LC-ωPBE gives LaCu2BiO2Se2 (P4mm) (+1.5% biaxial (100) strain at constant perpendicular cell length) a calculated Eg (direct) of 5.251 eV.
DFT-LDA predicts that Al4AsSb3 (Amm2) (pressurized to 3 GPa) has a calculated Eg (direct) of 0.470 eV.
HSE predicts that half-Heusler HfPtGe (F-43m) (+3.6% [001] uniaxial strain) has a calculated Eg (direct) of 1.736 eV, a strain energy Es of 10.28 meV atom⁻¹ and a uniaxial stress (+ tensile, − compressive) of 4.734 GPa.
HSE predicts that CdZn3O4 (P-43m) has a calculated Eg (direct) of 1.906 eV. In the lab, CdZn3O4 (alloy, P63mc) shows a band gap of 2.46 eV (film, near-band-edge luminescence).
HSE06+D3(BJ) gives TeO2 (Aea2) (remark: doubtful) a calculated Eg (direct) of 1.488 eV. Experiment gives TeO2 (alpha-TeO2 (paratellurite), P41212) a smallest direct gap of 3.79 eV (powder, diffuse reflectance spectroscopy).
HSE predicts that Pb3SnTe4 (R-3m) has a calculated Eg (direct) of 0.915 eV.
revPBE0 predicts that BeZnGe2As4 (I-4) has a calculated Eg (direct) of 2.191 eV.
HISS+SOC predicts that In2AsSb (Pmn21) has a calculated Eg (direct) of 0.171 eV. Experimentally, InAs0.50Sb0.50 (alloy, zinc blende, F-43m) has a band gap of 0.11 eV (film, 5 K, magneto-infrared transmission).
r²SCAN gives BeHg2ZnTe4 (Pmm2) a calculated Eg (direct) of 0.792 eV.
HSE gives Hg4ZnS4Se (R3m) a calculated Eg (direct) of 0.668 eV.
HSE gives brownmillerite-type Sr2In2O5 (-2.4% equibiaxial strain in (100)) a calculated Eg (direct) of 2.201 eV.
MS-B86bl gives ZnSe (R3m) (with the lattice vectors of ZnS) a calculated Eg (direct) of 2.273 eV. When unstrained ZnSe (F-43m) is measured, the band gap is 2.67 eV (300 K, direct).
DD-r2SCANH predicts that Sc2CaSnO6 (R3) has a calculated Eg (direct) of 6.558 eV.
PBEsol+D3(BJ) gives Pb2Be4S3Se3 (P3m1) (with the lattice vectors of Hg2Be4S3Se3) (remark: doubtful: the gap is so narrow that the bands may be crossed or inverted) a calculated Eg (direct) of 0.300 eV.
TASK predicts that Sn5SSe2Te2 (R3m) (with the lattice vectors of Pb5SSe2Te2) has a calculated Eg (direct) of 0.814 eV.
HSE gives B2PSb (R3m) (+1.5% uniaxial strain along [0001], other dimensions held) a calculated Eg (direct) of 1.749 eV.
HSE03 predicts that Cd2HgSSe2 (P3m1) has a calculated Eg (direct) of 0.691 eV and a hole conductivity effective mass (directional harmonic mean) of 0.179 m₀.
HSE predicts that ScAlN2 (Pmmn) (+1.5% uniaxial strain along [100]) has a calculated Eg (direct) of 2.042 eV.
HSE predicts that ZnAl4Sb4S (R3m) (+1.12% shear strain between [0001] and [1-100]) has a calculated Eg (direct) of 1.089 eV, a strain energy Es of 0.299 meV atom⁻¹ and a stress in shear of 0.308 GPa.
LAK predicts that scheelite-type ZrGeO4 (+1.6% biaxial (100) strain at constant perpendicular cell length) has a calculated Eg (direct) of 4.835 eV.
SOGGA predicts that Ga2AlBN4 (P-42m) has a calculated Eg (direct) of 2.886 eV.
mBJ gives wurtzite CdSe (P63mc) (-0.5% biaxial strain in the (10-10) plane) a calculated Eg (direct) of 1.968 eV. Experimentally, unstrained CdSe (P63mc) has a band gap of 1.74 eV (300 K).
HSE gives Bi3O4I (P4/mmm) a calculated Eg (direct) of 2.623 eV.
HSE gives SiO2 (I4/m) a calculated Eg (direct) of 8.605 eV. Measurements on SiO2 (P42/mnm) find an optical gap of 8.75 eV (single crystal, 290 K, optical absorption threshold).
revTPSS gives In5ScN6 (P31m) a calculated Eg (direct) of 0.557 eV.
evGW0@r2SCAN predicts that Al3PAsSb (Cm) has a calculated Eg (direct) of 1.711 eV.
HSE gives SnPbGe4S2Te4 (Cm) a calculated Eg (direct) of 0.971 eV.
r²SCAN gives GaAl2N3 (P-3m1) (pressurized to 8 GPa) a calculated Eg (direct) of 5.042 eV. Experimentally, GaAl2N3 (alloy, P63mc) has a band gap of 4.87 eV (film, optical transmittance and reflectance).
DFT-LDA predicts that LuVO4 (P2/c) has a calculated Eg (direct) of 1.879 eV. Experimentally, LuVO4 (I41/amd) has a band gap of 3.8 eV (single crystal).
DFT-LDA gives SrO (P42/mnm) (with the lattice vectors of BaO) a calculated Eg (direct) of 1.914 eV. When unstrained SrO (NaCl type, Fm-3m) is measured, the smallest direct gap is 5.79 eV (single crystal, 2 K, direct gap at X point).
r²SCAN gives Na4RaP2 (R-3m) (-1% [1-100] uniaxial strain) a calculated Eg (direct) of 1.211 eV.
LDA (VWN) gives ZrRhSb (F-43m) a calculated Eg (direct) of 2.012 eV.